Computed values

CrAu5 in Cmmm by DFT-r2SCAN => G-modulus 29.9 GPa, Young modulus 84.0 GPa, Poisson coefficient 0.40, density 16.7 g/cm3, K 144 GPa, elastic anisotropy (universal index) 0.99
strontium lanthanum gold selenide SrLaAuSe₃ in P2₁/m by r2SCAN+rVV10 => splitting of the top two valence bands 0.55 eV
rubidium lithium neptunium oxide RbLi₆NpO₆ in R-3m by DFT-r2SCAN => calculated bandgap 1.2 eV
palladium platinum germanide PdPtGe in P6₃mc by DFT-r2SCAN => elastic constant C11 264 GPa, elastic constant C12 162 GPa, elastic constant C13 137 GPa, elastic constant C33 166 GPa, elastic constant C44 70.3 GPa
La-Rh-Ga compound LaRhGa in P4/nmm by DFT-r2SCAN => N_5d(EF) of La in states/(eV·La atom) 1.32, N_4f(EF) of La in states/(eV·La atom) 0.077, N_4d(EF) of Rh in states/(eV·Rh atom) 0.32, N_4s(EF) of Ga in states/(eV·Ga atom) 0.013, N_4p(EF) of Ga in states/(eV·Ga atom) 0.54
rubidium silver palladium chloride Rb₃Ag₂PdCl₉ in P-3m1 by r2SCAN+rVV10 => average Bader charge of Rb 0.88 e, average Bader charge of Ag 0.77 e, average Bader charge of Pd 0.89 e, average Bader charge of Cl -0.57 e
YZr2P3 in Immm by DFT-r2SCAN => Im ε_inter at ħω = 3 eV 12, Im ε_inter at ħω = 5 eV 8.7
BaPaO3 in Pm-3m by DFT-r2SCAN => Vzz(Ba) 0.00 ×10²¹ V/m², Vzz(Pa) 0.00 ×10²¹ V/m², Vzz(O) -3.60 ×10²¹ V/m², ηQ(O) 0.00, abs(CQ) for O 2.23 MHz, highest O NQR frequency 0.669 MHz
strontium tin vanadium oxide Sr₄Sn₃VO₁₂ in Fmmm by r2SCAN+U => mean atomic volume 13 A^3/atom
Er-Zn-Sn compound ErZnSn₂ in P4/nmm by DFT-r2SCAN => unscreened free-carrier plasma energy ħω_p 5.38 eV, minimum unscreened plasma energy over polarizations 4.13 eV, lowest plasmon energy ħω_pl 14.19 eV, solar absorptance of an opaque sample 38 %, T_lum (film thickness 10 nm) 16 %, spectral width of the indefinite-permittivity range 0.00 eV
thorium silver carbide Th₃AgC in Cmcm by DFT-r2SCAN => Vzz(Ag) 7.29 ×10²¹ V/m², ηQ(Ag) 0.06, Vzz(C) 0.21 ×10²¹ V/m², ηQ(C) 0.51
HgCd2In2Br6 in P2/m by r2SCAN+rVV10 => C_abs/V of a small sphere in water (400–700 nm) 7.5 μm²/μm³, C_abs/V of a small sphere in water (700–1350 nm) 12 μm²/μm³
Ba-Ce-Pb compound BaCePb in P4/nmm by DFT-r2SCAN => μ_Ba 0.06 μ_B, μ_Ce 1.46 μ_B, μ_Pb -0.06 μ_B
CeOBr in P4/nmm by r2SCAN+rVV10 => net spin moment 0.3 μ_B/atom
strontium yttrium platinum oxide SrY₂PtO₆ in P2₁/c by DFT-r2SCAN => NN Pt–O separation 2.00 Å, NN Y–O separation 2.22 Å, NN Sr–O separation 2.31 Å
Ti-Mn-Ga compound Ti₄Mn₂Ga₅ in P2/m by DFT-r2SCAN => net spin moment 0.0 μ_B/atom
cerium ruthenium hydride CeRuH₅ in Immm by DFT-r2SCAN => n(Ce 5d) per atom summed over filled states 1.8, cerium 5d band centre (filled states only, Fermi level at zero) -3.97 eV, n(Ce 4f) per atom summed over filled states 1.1, cerium 4f band centre (filled states only, Fermi level at zero) -0.44 eV, n(Ru 4d) per atom summed over filled states 7.4, ruthenium 4d band centre (filled states only, Fermi level at zero) -2.31 eV
C₁₂H₈Cl₂FeO₄S₈ in P-1 by r2SCAN+rVV10 => mean atomic volume 14 A^3/atom; vs lab value: volume = 14.22 Å³/atom (170 K, diffraction)
V-Zn compound V₂Zn in Fmmm by DFT-r2SCAN => elastic constant C44 72.4 GPa, elastic constant C55 102 GPa, elastic constant C66 58.6 GPa
C₁₂H₁₈Co₃N₄O₁₈ in P-1 by r2SCAN+U+rVV10 => me* 8.70 mₑ
strontium cerium iron oxide Sr₃CeFe₂O₉ in P-3m1 by r2SCAN+U => enthalpy of formation -2.6 eV/atom
KSbS2 in P2/c by r2SCAN+rVV10 => mean atomic volume 28 A^3/atom
Nb-Pd-Zn compound NbPd₆Zn in P4/mmm by DFT-r2SCAN => Im ε_inter at ħω = 3 eV 20, Im ε_inter at ħω = 5 eV 7.0
yttrium hafnium nitride YHf₄N₆ in Cmcm by DFT-r2SCAN => wavelength of the dip in R(λ) 660 nm, R_min at the reflectivity dip 10 %
terbium iridium boride TbIr₄B₄ in P4₂/n by DFT-r2SCAN => Vzz(B) 1.39 ×10²¹ V/m², ηQ(B) 0.65, abs(CQ) for B 1.37 MHz, highest B NQR frequency 0.731 MHz
Sc-Zr-In compound Sc₂Zr₄In₃ in C2/m by DFT-r2SCAN => enthalpy of formation -0.3 eV/atom
Ba-Ca-Ag-Sn compound BaCa₂Ag₂Sn₂ in R-3m by DFT-r2SCAN => wavelength of the dip in R(λ) 400 nm, R_min at the reflectivity dip 40 %
Ti-Rh-Sn compound Ti₆RhSn₂ in P-62m by DFT-r2SCAN => n(Ti 3d) per atom summed over filled states 2.9, titanium 3d band centre (filled states only, Fermi level at zero) -1.38 eV, n(Rh 4d) per atom summed over filled states 8.2, rhodium 4d band centre (filled states only, Fermi level at zero) -3.57 eV, n(Sn 5s) per atom summed over filled states 1.4, tin 5s band centre (filled states only, Fermi level at zero) -8.06 eV
zinc gold fluoride ZnAuF₆ in R-3 by DFT-r2SCAN => mean atomic volume 13 A^3/atom
Y-Pd-Zn compound YPdZn₂ in Cmcm by DFT-r2SCAN => DOS at EF 0.54 per eV per atom
Mn₂Fe₄GeSi in P-4m2 by DFT-r2SCAN => n(Mn 3d) per atom summed over filled states 5.9, manganese 3d band centre (filled states only, Fermi level at zero) -2.42 eV, n(Fe 3d) per atom summed over filled states 6.8, iron 3d band centre (filled states only, Fermi level at zero) -2.54 eV, n(Ge 4s) per atom summed over filled states 1.4, germanium 4s band centre (filled states only, Fermi level at zero) -10.11 eV
Y-Mg-Rh compound YMg₂Rh₂ in P4/mbm by DFT-r2SCAN => Vzz(Rh) 10.9 ×10²¹ V/m², ηQ(Rh) 0.82